{"compound": "Ga7AlTe3Se5", "space_group": "P3m1", "system": "+1.5% biaxial strain in the (0001) plane", "method": "r2SCAN+D3(BJ)", "volume per atom [Å³/atom]": 27}
{"compound": "Mg3CdHf4Co6", "space_group": "Pm", "method": "PET-OMat-S (machine-learned potential)", "arithmetic mean of the Voigt and Reuss shear moduli [GPa]": 41.01, "polycrystalline Young's modulus (Hill) [GPa]": 109.3, "Poisson's ratio (Voigt–Reuss–Hill average)": 0.333, "polycrystalline longitudinal elastic wave velocity vl [km s⁻¹]": 4.248, "shear sound speed (polycrystalline) [km s⁻¹]": 2.126, "θD^el [K]": 279.6}
{"compound": "antiperovskite Ba3SnO", "method": "r²SCAN", "remark": "without LO-TO splitting", "maximum zone-center phonon frequency (no LO-TO splitting) [cm⁻¹]": 170}
{"compound": "tetragonal K5PdAgO2", "space_group": "P4/mmm", "system": "+2% [001] uniaxial strain", "method": "HSE", "computed smallest valence-to-conduction band gap at the same k-point [eV]": 1.025, "elastic strain energy [meV per atom]": 1.833, "longitudinal stress in uniaxial tension (+) or compression (−) [GPa]": 1.014}
{"compound": "La2Zr2O7", "space_group": "Fd-3m", "method": "HSE", "conduction-band effective mass [mₑ]": 0.86}
{"compound": "Cr2Ru", "space_group": "Fd-3m", "system": "at 4.5 GPa", "method": "optB88-vdW", "density of states N(E) averaged over approximately EF ± 0.2 eV [states/eV per atom]": 0.747}
{"compound": "tetragonal NbGeO4", "space_group": "I-4", "method": "HSE", "computed Eg [eV]": 0.0}
{"compound": "orthorhombic Zr3SiAs", "space_group": "Cmcm", "method": "HISS", "computed Eg [eV]": 0.0}
{"compound": "monoclinic TiCrPd4", "space_group": "C2/m", "method": "r²SCAN", "remark": "not the ground state", "computed Eg [eV]": 0.0}
{"compound": "rhombohedral La2SnBr2", "space_group": "R-3m", "system": "ε_biax = +1% in the (0001) plane", "method": "HSE06+D3", "cell length a [Å]": 4.593, "lattice parameter c [Å]": 30.10, "mass density [g/cc]": 5.040, "average nearest-neighbour interatomic distance [Å]": 3.138, "minimum distance from La to its nearest neighbors [Å]": 3.120, "longest La–neighbour distance in the first coordination sphere [Å]": 3.209}
{"compound": "tetragonal AgGaTe2", "space_group": "P-4m2", "method": "r²SCAN", "volume per atom [Å³/atom]": 31, "measured": "AgGaTe2 (I-42d): volume 29.51 Å³/atom (diffraction)"}
{"compound": "monoclinic In2Al6AsPSb6", "space_group": "Cm", "system": "ε_biax = -3% in the (001) plane", "method": "HSE", "computed smallest valence-to-conduction band gap at the same k-point [eV]": 0.641, "elastic strain energy [meV per atom]": 20.74, "average of the two in-plane principal stresses (tension taken as positive) [GPa]": -4.068}
{"compound": "trigonal Nb3Si5C8", "space_group": "P3m1", "system": "+2.4% strain along [1-100], no Poisson relaxation", "method": "r²SCAN", "average nearest-neighbour interatomic distance [Å]": 1.948, "minimum distance from Si to its nearest neighbors [Å]": 1.884, "longest Si–neighbour distance in the first coordination sphere [Å]": 1.968}
{"compound": "triclinic C7H3ClN2O2", "space_group": "P-1", "system": "+0.8% [010] uniaxial strain", "method": "HSE06+D3", "longest O–neighbour distance in the first coordination sphere [Å]": 1.221}
{"compound": "hexagonal TiFe6Ge4Si2", "space_group": "P6/mmm", "system": "+3% [1-100] uniaxial strain", "method": "PET-OMat-S (machine-learned potential)", "volume per atom [Å³/atom]": 13}
{"compound": "orthorhombic IrGe", "space_group": "Pnma", "method": "HSE", "volume per atom [Å³/atom]": 15, "measured": "volume 15.37 Å³/atom (diffraction)"}
{"compound": "TiNb2Ru4Al", "space_group": "R3m", "system": "R3m order with 25% unlike pairs", "method": "r²SCAN", "computed Eg [eV]": 0.0}
{"compound": "monoclinic V9Ir", "space_group": "C2/m", "method": "PBEsol+DMFT", "computed Eg [eV]": 0.0}
{"compound": "tetragonal Ta5Mn4Ir", "space_group": "P4/mmm", "system": "-1.2% [110] uniaxial strain", "method": "HSE", "density of states N(E) averaged over approximately EF ± 0.2 eV [states/eV per atom]": 0.341}
{"compound": "monoclinic La4Li4SiGe3", "space_group": "C2", "method": "HSE12", "computed Eg [eV]": 0.0}
{"compound": "Gd2CoAl4Si2", "space_group": "I4/mmm", "system": "+3% shear strain between [110] and [001]", "method": "GGA-PBEsol", "average nearest-neighbour interatomic distance [Å]": 2.579, "minimum distance from Al to its nearest neighbors [Å]": 2.395, "longest Al–neighbour distance in the first coordination sphere [Å]": 3.089}
{"compound": "orthorhombic Au2CdGeS4", "space_group": "Pmn21", "system": "+1.6% equibiaxial strain in (100), other strain components zero", "method": "PET-OMat-S (machine-learned potential)", "elastic strain energy [meV per atom]": 0.949, "average of the two in-plane principal stresses (tension taken as positive) [GPa]": 0.376}
{"compound": "orthorhombic Ba2HgS3", "space_group": "Pnma", "method": "r²SCAN", "reciprocal of the direction-averaged inverse hole effective mass [mₑ]": 0.758}
{"compound": "HfGeSeTe3", "space_group": "Cmc21", "method": "PET-OMat-S+D3(BJ) (machine-learned potential)", "remark": "without LO-TO splitting", "maximum zone-center phonon frequency (no LO-TO splitting) [cm⁻¹]": 234}
{"compound": "MgTe", "space_group": "P42/mnm", "system": "-1% uniaxial strain along [100]", "method": "GGA-PBEsol", "volume per atom [Å³/atom]": 35, "measured": "unstrained MgTe (P63mc): volume 32.42 Å³/atom (diffraction)"}
{"compound": "trigonal Au4Ga3P3", "space_group": "P3m1", "method": "HSE", "formation energy from the elements [eV per atom]": 0.1}
{"compound": "tetragonal MgScAlTe4", "space_group": "I-4", "method": "r²SCAN", "conduction-band effective mass [mₑ]": 0.57}
{"compound": "monoclinic As2Te3", "system": "+1% [001] uniaxial strain", "method": "HSE06+D3(BJ)", "computed Eg [eV]": 0.8, "measured": "unstrained As2Te3 (C2/m): band gap 1.0 eV (298 K)"}
{"compound": "β-Mg2SiO4", "method": "HSE06+BSE", "n at 589 nm including e–h interaction": 1.736, "measured": "refractive index 1.702 (β, polycrystal, at 589 nm, mean index, very fine-grained pseudo-isotropic sample)"}
{"compound": "rhombohedral Sb2Se2Te", "space_group": "R3m", "system": "+1.2% shear deformation between [11-20] and [0001]", "method": "PBEsol+D3(BJ)", "elastic strain energy [meV per atom]": 0.614, "shear stress [GPa]": 0.609}
{"compound": "triclinic C17H10N5O8Te4", "space_group": "P-1", "method": "HSE06+D3(BJ)", "computed Eg [eV]": 1.1}
{"compound": "orthorhombic InSb", "space_group": "Cmcm", "method": "PET-MAD-S 1.6 (machine-learned potential)", "energy relative to the C2/m phase [meV per atom]": -172.3}